Calculated properties

DFT-LDA gives a neutral vacant molybdenum site in TaWMo₂Se₈ (tantalum tungsten molybdenum selenide) [#187] (36-atom supercell, referenced to the pure elements) (remark: doubtful: it includes the strain energy of another functional's geometry) a formation energy of 5.39 eV.
DFT (PBEsol) gives Co3NiGeSi3 [Amm2] a calculated band gap of 0.00 eV.
DFT (PBEsol) gives LuScSi2O7 [C2] a lattice constant a of 6.616 Å, a lattice constant b of 8.630 Å, a lattice constant c of 4.700 Å, a density of 4.911 g/cm³, a mean distance to the nearest neighbour of 1.726 Å and a β of the conventional cell of 102.0 °.
DFT (PBE) gives hexagonal Pd₂Ge (101̄0) [#189] (11.6 Å thick layer) a work function of 4.46 eV.
DFT (PBEsol) predicts that FeTi₂P₂Cl₂ (010) [#8] (8.2 Å thick layer) (remark: doubtful) has an ionization energy of 4.49 eV.
DFT (PBE) predicts that the (010) surface of AgAl3 [P2/c] (11.5 Å film) has a mean distance to the nearest neighbour of 2.796 Å, a distance between the film's outermost nuclei of 9.931 Å and a shortest distance between two atoms of 2.769 Å.
DFT (PBE) gives intermetallic WCu₅ [#182] a formation energy of 0.34 eV/atom.
DFT (PBEsol) gives Pd₆AlBBi [#174] a density of states within about 0.4 eV of the Fermi level of 0.353 states/eV per atom.
MACE-MPA-0 (machine-learned potential) gives neutral hydrogen in an interstitial position in NbMo₂TaS₈ (niobium molybdenum tantalum sulfide) [#187] (36-atom supercell, referenced to the pure elements) (remark: doubtful: it includes the strain energy of another functional's geometry) a formation energy of -0.06 eV.
DFT-LDA predicts that the (0001) face of Sc₂O₃ (scandium oxide) [#164] (5.5 Å thick layer) has a calculated band gap of 3.90 eV. When bulk Sc2O3 (Ia-3) is measured, the band gap is 6.3 eV.
MACE-MPA-0 (machine-learned potential) predicts that CsCoCl₃ (cesium cobalt chloride) [#194] has a volume of 28.4 Å³/atom. Experimentally, it has a volume of 27.09 Å³/atom (diffraction).
HSE06 hybrid DFT predicts that a (112̄0)-cut slab of InAlN₂ (indium aluminum nitride) (about 8 Å thick, orientation given in the ordered crystal's axes, with yttrium in place of the outermost indium) has an electron affinity of 1.84 eV.
DFT (PBE) gives the (112̄0) face of SnGe₃ (tin germanide) [#156] (hydrogen-terminated film, 8.4 Å thick) an ionization energy of 4.69 eV.
WC+SOC gives hcp Ag (0001) (4.7 Å thick layer) a density of states within about 0.2 eV of the Fermi level of 0.303 states/eV per atom.
DFT-LDA predicts that CrNbO4 [I-4m2] has a net magnetic moment of 0.49 μB/atom.
DFT (PBEsol) predicts that ScCu₃In₂O₆ (scandium copper indium oxide) [#12] has a shortest distance between two atoms of 1.821 Å.